First-principles data

Task: estimate the r²SCAN result for orthorhombic EuO3Ti (Imma, no. 74).
Answer: net moment 0.00 μB per atom
In experiments on EuO3Ti (I4/mcm), the saturation moment per atom is 1.386 μB (powder, in a saturating field, 1.3 K, saturation magnetisation above 1.4 T).

Q: What does r²SCAN give for tetragonal BH4KO4 (I41/a, no. 88)?
A: The net moment is 0.00 μB per atom.

Q: What does GGA-PBE give for monoclinic Se (C2/m, no. 12)?
A: The net moment is 0.00 μB per atom.

Q: What does r²SCAN give for orthorhombic BeCu2Se4Si (Pmn21, no. 31)?
A: The net moment is 0.00 μB per atom.